Simulation summary

NpOF3 (R3m)
functional: r²SCAN+D4
remark: the magnetic order is undecided
max. atomic moment: 1.54 μ_B
volume magnetization μ0M: 0.29 T
E(lowest non-FM order) − E(FM): 0.0 meV per magnetic atom

ordered K0.5Na0.5NiO2 (Pmm2)
functional: r²SCAN+U
max. atomic moment: 1.79 μ_B
volume magnetization μ0M: 0.00 T
E(lowest non-FM order) − E(FM): -142 meV per magnetic atom

Na5HoTe4 (Pmmn)
functional: PBE
formation enthalpy: -1.02 eV/atom

Sc2OsRh (Fm-3m), (110)-oriented surface
functional: r2SCAN
surface energy: 2.13 J m⁻²

Ca2Pt2Si (C2/c)
functional: r2SCAN
formation enthalpy: -1.08 eV/atom

TiMnPt (P4/nmm)
functional: r2SCAN
formation enthalpy: -0.62 eV/atom

YZrPt4 (Amm2)
functional: r2SCAN
computed bandgap energy: 0.00 eV

NiFeO(AsO4) (C2/c)
functional: r²SCAN+U
mean atomic volume: 11.7 Å³/atom

Ba2TmNbO6 (Fm-3m)
functional: r2SCAN
mass density: 7.09 g cm⁻³
energy above the convex hull of competing phases: -82 meV per atom

lithium hydroxide (Pmc2_1)
functional: r²SCAN+rVV10
magnetic moment: 0.00 μ_B/atom

Ca2ZrN2 (R-3m)
functional: r²SCAN+rVV10
mean atomic volume: 17.2 Å³/atom

cubic LaCoO3 (Pm-3m)
functional: r2SCAN
magnetic moment: 0.40 μ_B/atom
measured: LaCoO3 (phase not stated): saturation moment per atom = 0.12 μB (10 K, tensile-strained epitaxial film on LSAT(110), magnetization curve)

K2SrTa2O7 (I4/mmm)
functional: r2SCAN
elastic shear modulus: 61 GPa
elastic modulus: 155 GPa

CdTlSb (Pnma)
functional: r²SCAN+rVV10
mean atomic volume: 28.7 Å³/atom
measured: volume = 28.34 Å³/atom (diffraction)

HfIr (P4/mmm)
functional: r2SCAN
mean atomic volume: 17.3 Å³/atom

LiLuPtIn (F-43m)
functional: PBEsol
magnetic moment: 0.00 μ_B/atom